DFT results

[r²SCAN with independent particles and r²SCAN's gap, where absorption reaches 1 per μm] rock salt calcium sulphide, geometry optimized with r2SCAN (remark: by direct transitions alone, 0.83 eV above the indirect gap): calculated optical band gap = 3.63 eV; vs experiment: band gap = 4.4 eV
[G0W0 and the Wannier-Mott model, for the lowest exciton, which may be dark or indirect] BaZnOS in Cmcm, on the r2SCAN structure (remark: estimated for the indirect exciton, with the direct one at 4.07 eV, and with the binding by the Wannier–Mott model): calculated optical band gap = 3.86 eV; vs experiment: band gap = 3.9 eV (powder, diffuse reflectance)
[r²SCAN+rVV10 with independent particles and HSE06's gap, where absorption reaches 1 per μm] α-vanadium(V) oxide, after r2SCAN+rVV10 structural relaxation (remark: by direct transitions alone, 0.53 eV above the indirect gap): calculated optical band gap = 3.80 eV; vs experiment: band gap = 2.23 eV
[G0W0 and the Bethe-Salpeter equation, for the lowest exciton, which may be dark or indirect] Cs2PdSe8 in I41/acd, No. 142, after r2SCAN+rVV10 structural relaxation: calculated optical band gap = 1.93 eV
[r²SCAN with independent particles and G0W0's gap, where absorption reaches 1 per μm] chalcopyrite ZnSiP2 in I-42d, on the r2SCAN structure: calculated optical band gap = 3.06 eV; vs experiment: band gap = 2.07 eV (chalcopyrite)
[G0W0 and the Bethe-Salpeter equation, for the lowest exciton, which may be dark or indirect] thallium tetrathiophosphate in Pnma, No. 62, after r2SCAN+rVV10 structural relaxation: calculated optical band gap = 2.91 eV; vs experiment: band gap = 2.2 eV (from P K emission and absorption edges, error 0.3 eV, X-ray emission and absorption)
[r²SCAN with independent particles and HSE06's gap, where absorption reaches 1 per μm] LBO (lithium triborate) in Pna21, No. 33, geometry optimized with r2SCAN: calculated optical band gap = 8.69 eV; vs experiment: band gap = 7.75 eV (298 K, direct)
[G0W0 and the Bethe-Salpeter equation, for the lowest exciton, which may be dark or indirect] α-Al2O3 in R-3c, on the r2SCAN structure: calculated optical band gap = 9.16 eV; vs experiment: band gap = 8.7 eV (α, single crystal)
[r²SCAN+U with independent particles and G0W0's gap, where absorption reaches 1 per μm] cubic rubidium manganese trifluoride, at the r2SCAN+U geometry: calculated optical band gap = 7.83 eV
[r²SCAN+U with independent particles and HSE06's gap, where absorption reaches 1 per μm] cubic potassium cobalt trifluoride, at the r2SCAN+U geometry: calculated optical band gap = 6.21 eV
[G0W0 and the Bethe-Salpeter equation, for the lowest exciton, which may be dark or indirect] rock salt lithium bromide in Fm-3m, No. 225, geometry optimized with r2SCAN: calculated optical band gap = 7.17 eV; vs experiment: band gap = 7.6 eV (rock salt, mostly low-temperature values)
[G0W0 and the Wannier-Mott model, for the lowest exciton, which may be dark or indirect] FeSi-type osmium monosilicide, geometry optimized with r2SCAN (remark: with the binding by the Wannier–Mott model): calculated optical band gap = 0.75 eV; vs experiment: band gap = 0.34 eV (cubic FeSi type, 300 K)